First-principles data

HSE06@PBE gives Mg4SnSiGe2O12 in P1 a calculated band gap of 2.37 eV.

HSE06@PBE gives the Na2PtH6(110) surface in Fm-3m (10.2 Å thick layer) a calculated band gap of 4.66 eV.

DFT (PBE) gives an atomically thin sheet of HfVS4 in P2/c (number of layers: 2) a calculated band gap of 0.00 eV.

DFT (PBE) gives NiIr3Ge2Si2 in Fmm2 a calculated band gap of 0.00 eV.

optB88-vdW gives Lu2Pd2In in P4/mbm a calculated band gap of 0.00 eV.

When bulk Li2ZrO3 (C2/c) is measured, the smallest direct gap is 5.5 eV (powder, UV-vis diffuse reflectance). HSE06@PBE predicts that the monoclinic Li2ZrO3(010) surface in C2/c (13.6 Å thick layer) has a calculated band gap of 4.84 eV.

In experiments on bulk AgCl (Fm-3m), the band gap is 3.25 eV. DFT (PBEsol) predicts that the rock-salt AgCl(001) surface in Fm-3m (16.3 Å thick layer) has a calculated band gap of 0.84 eV.

DFT (PBE) gives LiMg2Mn3O8 in R3m a calculated band gap of 0.00 eV.

DFT-LDA gives Zr2VRe3 in P6_3/mmc a calculated band gap of 0.00 eV.

Experimentally, Mg0.5Zn0.5O (alloy) has a band gap of 4.5 eV (film, metastable solid solution). r2SCAN meta-GGA predicts that ordered Mg0.5Zn0.5O in R3m has a calculated band gap of 2.21 eV.

When Ga0.25Al0.75N (alloy, wurtzite, P63mc) is measured, the band gap is 5.25 eV (film, 300 K, deep-UV photoluminescence). DFT (PBE) gives ordered Ga0.25Al0.75N in P3m1 a calculated band gap of 3.18 eV.

As measured, GaN (F-43m) has a band gap of 3.3 eV (zincblende, low temperature). WC predicts that zinc-blende GaN in F-43m has a calculated band gap of 1.59 eV.

DFT (PBE) gives the (110) surface of Mg3ZnO4 in P4/mmm (6.4 Å film) a calculated band gap of 2.25 eV.

When AsP (alloy, Cmce) is measured, the band gap is 0.23 eV (FTIR absorption). PBE+D3(BJ) gives AsP in C2 a calculated band gap of 0.00 eV.

Measurements on ZnO (hexagonal, P63mc) find a band gap of 3.3 eV. HSE06@PBE predicts that B1 ZnO has a calculated band gap of 2.76 eV.

Experiment gives GaAlO3 (alloy, R-3c) a band gap of 6.45 eV (film, XPS energy-loss onset). PBE0@PBE predicts that the GaAlO3(0001) surface in R-3 (8.8 Å thick layer) has a calculated band gap of 6.28 eV.